Computed values

With HSE06@PBE, we obtain for cubic aluminium nitride in F4̄3m a computed minimum vertical band gap of 5.579 eV. Experiment gives AlN (F-43m) a smallest direct gap of 5.93 eV (film, spectroscopic ellipsometry). With PBE, we obtain for cubic Br₃HgRb in Pm3̄m a bulk modulus K of 24 GPa. With r2SCAN, we obtain for rhombohedral MgS₅Zn₄ in R3m (-2.4% uniaxial strain along [11-20]) a lattice parameter a of 3.848 angstrom, a lattice constant c of 47.44 angstrom, a mass density of 3.718 g cm⁻³, a mean nearest-neighbour distance of 2.337 angstrom, a shortest Zn nearest-neighbour distance of 2.328 angstrom and a longest Zn bond length in the first coordination shell of 2.348 angstrom. Calculations on monoclinic CaEu₂O₃ in C2/c with PBE+U yield an E_form of -3.1 eV/atom. Calculations on Cu2PbGeSe4 in I-4 (-3% biaxial strain in the (001) plane) with PBE yield a relative change in the (001) interplanar spacing of 4.015 %. Calculations on monoclinic Cu₁₃MgMn₂Sn₁₁ in C2 with PBE yield a volume per atom of 18 A^3/atom. Calculations on cubic AlC₂GaMn₆ in Fm3̄m (-0.8% uniaxial strain along [111]) with CHGNet 0.3.0 (machine-learned potential) yield a volume per atom of 11 A^3/atom. Calculations on rhombohedral CPbSSi in R3m (at 2 GPa) with PBE yield a computed minimum vertical band gap of 0.475 eV. Calculations on CaSrTi2O6 in Amm2 (-2% biaxial strain in the (001) plane) with PET-OMat-S (machine-learned potential) yield an E_strain of 10.26 meV per atom and a ⟨σ∥⟩ (tension positive) of -6.920 GPa. With SCAN, we obtain for Au2AlSn in P-6m2 (-0.75% uniaxial strain along [0001]) a density of states within about 0.2 eV of the Fermi energy of 0.266 states/eV per atom, a mean Fermi velocity ⟨vF⟩ of 11.42 10⁵ m/s, an E_strain of 0.638 meV per atom and a uniaxial stress (+ tensile, − compressive) of -1.160 GPa. With PBEsol, we obtain for Li4MgGeO4 in C2/m (at 2.5 GPa) a computed minimum vertical band gap of 1.276 eV. With PBE, we obtain for orthorhombic NbP₂Ta in Imm2 (+2.25% uniaxial strain along [010], other dimensions held) a mean nearest-neighbour distance of 2.553 angstrom, a shortest P nearest-neighbour distance of 2.546 angstrom and a longest P bond length in the first coordination shell of 2.569 angstrom.